Calculated properties

* Nb2VN3 (C2/m): PBEsol average volume per atom 10 A^3/atom
* Ba₄KSb₃O (I4/mcm), (010)-plane biaxial strain: -2.25%: PBE average volume per atom 36 A^3/atom
* ZrPbSrBaO₆ (F-43m): PBEsol average volume per atom 15 A^3/atom
* Co₄NbTi (R-3m): r2SCAN average volume per atom 12 A^3/atom
* RuTiHfN₃ (P3m1): PET-OMAD-S (machine-learned potential) average volume per atom 10 A^3/atom
* ordered GaP₀.₅As₀.₅ (F-43m): PBEsol average volume per atom 21 A^3/atom
* GaP (P6₃/mmc): r2SCAN+rVV10 average volume per atom 25 A^3/atom; vs measured: GaP (F-43m): volume 20.24 Å³/atom (diffraction)
* InBP₂ (P-4m2): r2SCAN average volume per atom 18 A^3/atom
* In3Al (I4/mmm): PBEsol (remark: doubtful) average volume per atom 23 A^3/atom
* NiZr₂ (I4/mcm), at 3 gigapascals: PET-MAD-S 1.6 (machine-learned potential) average volume per atom 18 A^3/atom; vs measured: NiZr2 (I4/mcm) at ambient pressure: volume 18.47 Å³/atom (diffraction)
* NaCl-type NdS: r2SCAN average volume per atom 24 A^3/atom; vs measured: volume 23.33 Å³/atom (diffraction)
* ZrTaNbN3 (C2/c), +1% uniaxial strain along [001]: PBE average volume per atom 11 A^3/atom
* SnSiGe2 (Pm), +2% uniaxial strain along [001]: PET-OMAD-S (machine-learned potential) average volume per atom 25 A^3/atom
* AlBN₂ (P3m1), (0001)-plane biaxial strain: -2%: WC average volume per atom 8 A^3/atom
* B2 W₀.₅Mo₀.₅: vdW-DF-C09 average volume per atom 16 A^3/atom
* ordered InAs₀.₇₅Sb₀.₂₅ (Pc): PET-OMat-S (machine-learned potential) average volume per atom 31 A^3/atom
* Co3NiSi8 (Cmmm), +0.5% biaxial strain in the (001) plane: GFN1-xTB (tight binding) average volume per atom 14 A^3/atom
* HgCo₃Er₃ (Cmcm): PBE average volume per atom 19 A^3/atom
* Ta₂HfC₃ (P-3m1): MACE-MPA-0 (machine-learned potential) average volume per atom 12 A^3/atom
* SnCdCs₂Br₅Cl (Amm2), at 4 gigapascals: SevenNet-0 (machine-learned potential) average volume per atom 33 A^3/atom
* PtCo₃Rh (R3m), (0001)-plane biaxial strain: +0.8%: MACE-MPA-0 (machine-learned potential) average volume per atom 13 A^3/atom
* LaAlO3 (Imma), +2.4% biaxial strain in the (001) plane: PBE average volume per atom 12 A^3/atom; vs measured: unstrained LaAlO3 (Pm-3m): volume 11.08 Å³/atom (diffraction)
* zinc-blende AlP (F-43m), -2.4% biaxial strain in the (110) plane: TPSS average volume per atom 20 A^3/atom
* BiF₃ (Pnma), (001)-plane biaxial strain: -3%: PBE average volume per atom 15 A^3/atom; vs measured: unstrained BiF3 (Fm-3m): volume 12.10 Å³/atom (295 K, diffraction)